Computed values

formula, symmetry, theory, calculated E_gap [eV], measured
Ga3Pt4CoY2, "P-4m2, No. 115", DFT (r2SCAN), 0.00, -
Ag5Tl2F12, "P-1, No. 2", DFT (r2SCAN), 0.53, -
Pt4Y3Ge4, "Immm, No. 71", DFT (r2SCAN), 0.00, -
Zr3CrTe8, "R-3m, No. 166", hybrid DFT (HSE06), 0.00, -
ordered Mg0.5Zn0.5Te, "Pna21, No. 33", r2SCAN+rVV10, 2.49, -
RhCoSb2, "Pnnm, No. 58", hybrid DFT (HSE06), 0.00, -
Zn3Cu9Ca2, "C222, No. 21", DFT (r2SCAN), 0.00, -
TaLi2RbSe4, "Ama2, No. 40", hybrid DFT (HSE06), 2.96, -
TiAl2CaO6, "C2/c, No. 15", hybrid DFT (HSE06), 5.62, -
rhombohedral BaCeO3, R-3c, hybrid DFT (HSE06), 4.13, "BaCeO3 (Pnma): optical gap = 4.1 eV (at an unstated temperature, by optical absorption spectroscopy)"
Au12Pd3Mg, "P4/mmm, No. 123", DFT (r2SCAN), 0.00, -
Y9Mg4Pt, P63/mmc, DFT (r2SCAN), 0.00, -
AcCsGeO4, "P21/m, No. 11", hybrid DFT (HSE06), 5.27, -
CeK2As2O6, "P-3m1, No. 164", hybrid DFT (HSE06), 3.03, -
CaSnP2O8, "C2/m, No. 12", hybrid DFT (HSE06), 5.50, -
Ta3Se2, "Aem2, No. 39", hybrid DFT (HSE06), 0.24, -